Calculated properties

## Cu₂AgSn₆ (C2/m, #12)
DFT-r2SCAN results
formation energy from the elements: 0.2 eV atom⁻¹

## Ta₃CoBi (P2₁/m, #11)
DFT-PBEsol results
formation energy from the elements: 0.1 eV atom⁻¹

## Mg2InSbO6 (R3)
PBEsol+D3(BJ) results
remark: doubtful
mh* (harmonic average over directions): 3.073 mₑ

## C10H14MgN4O8 (P-1)
HSE06+D3 results
d_max from N to its first coordination shell: 1.327 Å

## CaHOBr (P6₃mc, #186)
DFT-PBEsol results
single-crystal elastic constant C13: 26.14 GPa
single-crystal elastic constant C33: 62.35 GPa
single-crystal elastic constant C44: 16.07 GPa
ν (Hill average): 0.303
longitudinal wave speed cL in a polycrystal: 4.558 km/s
transverse sound velocity vt of the polycrystalline aggregate: 2.424 km/s

## Y2NiGe3 (P6/mmm), +3% biaxial strain in the (11-20) plane
PET-OMat-S (machine-learned potential) results
volume per atom: 21 Å3/atom

## BaZrPbO₅ (C2/c, #15)
DFT-HSE06 results
unit-cell edge length a: 7.388 Å
b lattice parameter: 10.00 Å
lattice parameter c: 7.873 Å
crystal density: 6.396 g/cc
⟨dNN⟩: 2.121 Å
lattice angle β of the conventional cell: 113.0 deg

## Li4CuBr5 (R3m)
DFT-HSE06 results
formation energy from the elements: -1.5 eV atom⁻¹

## Mg2Zn3SSe4 (R3m), +1.5% biaxial strain in the (10-10) plane
PET-MAD-S 1.6 (machine-learned potential) results
volume per atom: 24 Å3/atom

## Ag₃AlS₄ (Amm2, #38)
HSE12s results
calculated band gap Eg: 0.0 eV

## InGa₂Al₃As₆ (P3m1, #156)
DFT-PBEsol results
calculated band gap Eg: 0.5 eV

## Sc₃AuGa₃Ge₂ (P6̄2m, #189)
SG4 results
volume per atom: 18 Å3/atom

## Fe₃Ni (P2/m, #10)
PBEsol+DMFT results
highest long-lived on-site d-electron moment in the paramagnetic (PM) phase: 1.893 μB
largest instantaneous d-shell magnetic moment: 2.402 μB

## C₈H₈OSe₂ (P1̄, #2), at 2 GPa
r²SCAN+D3(BJ) results
calculated lowest direct bandgap: 1.969 eV

## Zr₂CoNiSb₂ (P4̄m2, #115)
vdW-DF3-opt2 results
calculated band gap Eg: 0.0 eV

## Cr₂Se₂ClI (Pmm2, #25)
LDA+U results
net magnetic moment μ: 1.0 μB per atom

## Ba₂CuO₂Cl₂ (I4/mmm, #139)
DFT-PBEsol results
volume per atom: 19 Å3/atom

## Mn3WO6 (R-3), -1% uniaxial strain along [11-20]
DFT (LDA) results
remark: not the ground state
maximum spin magnetic moment on a single atom: 4.256 μB
experiment: unstrained Mn3WO6 (Ni3TeO6-type, R3): ordered moment = 4.2 μB (for Mn, 5 K, neutron powder diffraction)

## Sn3Pt2Se10 (P-3m1), -2% biaxial strain in the (0001) plane
rev-vdW-DF2 results
volume per atom: 24 Å3/atom

## RuCo₂GeSi₂ (Amm2, #38)
DFT-PBEsol results
remark: doubtful: the average over energy may be far from the value at the Fermi level itself, and can even change the other way
DOS near EF (about ±0.2 eV): 0.610 states/eV per atom

## MnPtSi₂ (P2₁, #4), no spin
vdW-DF-cx results
DOS near EF (about ±0.2 eV): 0.859 states/eV per atom

## Sr₃Ga₂Cu₂O₅Se₂ (I4/mmm, #139)
DFT-HSE06 results
calculated band gap Eg: 1.1 eV

## As2Se3 (C2/m)
r²SCAN+D3(BJ) results
calculated band gap Eg: 0.8 eV
experiment: As2Se3 (amorphous): optical gap = 1.8 eV (approximate)

## C₂₈H₂₂O₂S₄ (P2₁/c, #14), at 2 GPa
r²SCAN+D3(BJ) results
remark: doubtful: two programs disagree under rVV10
b lattice parameter: 5.198 Å
lattice parameter c: 20.18 Å
experiment: C28H22O2S4 (P21/c): a = 10.771, b = 5.514, c = 20.877 Å (single crystal, 293 K, single-crystal X-ray diffraction, on the paper's own axes)

## Al3SbSeS2 (Cm)
rev-vdW-DF2 results
volume per atom: 22 Å3/atom

## EuZnBi (P6₃/mmc, #194)
DFT-HSE06 results
calculated band gap Eg: 0.0 eV

## Mo₃S₅Se (R3, #146)
GFN1-xTB (tight binding) results
remark: doubtful: it relaxed to a cell whose proportions differ from the given one's by over 8%
volume per atom: 19 Å3/atom

## B20 RhGe (P213)
DFT-r2SCAN results
crystal density: 9.864 g/cc
⟨dNN⟩: 2.412 Å
unit-cell edge length a: 4.908 Å
shortest interatomic distance involving Rh: 2.412 Å
experiment: a = 4.862 Å (FeSi type (B20)); RhGe (Pnma): density = 9.7 g/cm³ (calculated from X-ray cell)

## Mg₂Hg₂ZnTe₅ (R3m, #160), R3m order with 0% unlike pairs
r²SCANh results
calculated band gap Eg: 1.0 eV

## Hf₃Ni (I4/mmm, #139)
DFT-PBEsol results
crystal density: 13.51 g/cc
⟨dNN⟩: 2.887 Å
unit-cell edge length a: 4.081 Å
lattice parameter c: 17.54 Å
avg. NN distance at the Hf site (12 neighbors): 2.959 Å

## AuSi₄P₂ (C2/m, #12)
DFT-r2SCAN results
formation energy from the elements: 0.1 eV atom⁻¹

## yttrium disilicate (Y₂Si₂O₇) (P2₁/m, #11)
DFT-r2SCAN results
distance from oxygen to the closest atom in its first coordination shell: 1.607 Å
d_max from O to its first coordination shell: 1.679 Å